Calculations on ZrTiS6 in #11 with r²SCAN+rVV10 yield a magnetic moment of 0.00 μB/atom.
Calculations on CaHo3Ni4B16 in #6 with r2SCAN meta-GGA yield a density of 6.86 g/cm³, an energy above competing phases of 66 meV/atom and a states at Fermi level of 0.26 per eV per atom.
With r2SCAN meta-GGA, we obtain for ZrMo3P4 in #187 a volume of 15.4 Å³/atom.
In experiments on HgO (Pnma), the band gap is 2.19 eV (powder, photoconductivity). Calculations on hexagonal mercuric oxide with HSE06 hybrid DFT yield a computed band gap of 2.42 eV.
With DFT (PBEsol), we obtain for Os2Be in #139 a volume of 11.8 Å³/atom.
Calculations on GaAl2AsS3 in #25 with r²SCAN+rVV10 with independent particles and HSE06's gap, at 589 nm yield a birefringence at 589 nm, if that lies below the direct gap of 0.031 and a refractive index at 589 nm, if that lies below the direct gap of 2.50.
Calculations on YScIr in #62 with r2SCAN meta-GGA yield a density of 8.21 g/cm³, an energy above competing phases of -34 meV/atom, a cohesive energy of 5.94 eV/atom and a states at Fermi level of 0.78 per eV per atom.
Calculations on LiBiS2 in R-3m with r2SCAN meta-GGA (remark: without LO-TO splitting) yield a highest zone-center phonon of 268 cm-1.
Calculations on LuCdCCl in #164 (gap: own, wavelength: 589, thickness: 500) with r²SCAN+rVV10 with independent particles and r²SCAN+rVV10's gap yield an electronic permittivity by independent particles of 7.84.
With r²SCAN, of the electrons alone, at long wavelengths, we obtain for vanadium dioxyfluoride in #9 a refractive index of 2.186 and a birefringence of 0.482.
With r²SCAN+rVV10, we obtain for zirconium tetrabromide in #14 a computed band gap of 1.87 eV.
Calculations on Zn2PoO3Cl2 in Pnma with r²SCAN+rVV10 (remark: without LO-TO splitting) yield a highest zone-center phonon of 706 cm-1.
With r²SCAN+rVV10, we obtain for BaPdPb in #198 a density of 7.94 g/cm³, an energy above competing phases of 55 meV/atom, a cohesive energy of 3.91 eV/atom and a states at Fermi level of 0.23 per eV per atom.
Calculations on BaCaRh2H6 in #123 with r2SCAN meta-GGA yield a formation energy of -0.57 eV/atom.
Calculations on Na3MoO4Cl in #215 with r2SCAN meta-GGA yield a formation energy of -2.10 eV/atom.
Experimentally, LiTiO2 (Fm-3m) has a density of 3.8 g/cm³ (powder, cubic, disordered Li and Ti). With r²SCAN+U, we obtain for LiTiO2 in #70 a density of 3.95 g/cm³ and an energy above competing phases of 7 meV/atom.
With r²SCAN with spin-orbit coupling, we obtain for mercuric fluoride in #225 a valley splitting of the valence edge in r2SCAN of 0.000 meV.
With r²SCAN, from the optical spectrum, we obtain for W4CrSiB2 in I4/mcm a plasma energy of the free electrons of 4.16 eV.
With r²SCAN, from the optical spectrum, we obtain for nickel digermanide in #64 a plasma energy of the free electrons of 5.27 eV.
Calculations on SrIrSi in #129 with phonons alone in r²SCAN, at 300 K yield a mean free path of electrons at 300 K in r2SCAN of 9.5 nm.
With r²SCAN+rVV10, we obtain for NaPdPCl6 in #2 a computed band gap of 1.82 eV.
Calculations on CaIrSb in Pnma with r2SCAN meta-GGA yield a density of 9.07 g/cm³, an energy above competing phases of 20 meV/atom, a cohesive energy of 4.68 eV/atom and a states at Fermi level of 0.47 per eV per atom.
With r²SCAN+rVV10, we obtain for BiInSe in R-3m a computed band gap of 0.00 eV.
Experimentally, RbAu (Pm-3m) has a density of 6.78 g/cm³ (CsCl type). With DFT (PBE), we obtain for rubidium auride in #221 a density of 6.35 g/cm³, an energy above competing phases of -13 meV/atom and a cohesive energy of 2.18 eV/atom.